DFT results

crystal; space group; measured; functional; cell volume per atom [Å3/atom]
TaZr2LiC2O2; R-3m; -; r2SCAN; 11.4
ZrScBS2; P3m1; -; r2SCAN; 20.1
TlBO2; P41; volume 15.91 Å³/atom (diffraction); r2SCAN+rVV10; 15.4
Sr5Sb2As; Pnma; -; r2SCAN+rVV10; 34.7
IrRh2S4; C2/m; -; r2SCAN+rVV10; 16.0
Sn5Te6; P-1; -; r2SCAN; 32.6
Ca4Ag4Bi4Ge4(OH)3Se14Cl; P21/m; -; r2SCAN+rVV10; 21.8
Na2Pd3Pt3GeSi3; Cm; -; r2SCAN; 16.9
Gd2KH2S2; R-3m; -; r2SCAN; 20.3
LaOSe; I4/mmm; -; HSE06; 22.2
IrAsSe; Pmn21; -; r2SCAN+rVV10; 18.2
Zn3MgSe4; P-43m; -; r2SCAN; 23.6
AgRhTe4; Cmcm; -; r2SCAN+rVV10; 26.0
Cd3SrB8O16; P63; -; r2SCAN; 8.9
HgY3Na3O7; R3; -; HSE06; 13.4
Cr3N4; P-6m2; -; r2SCAN; 8.2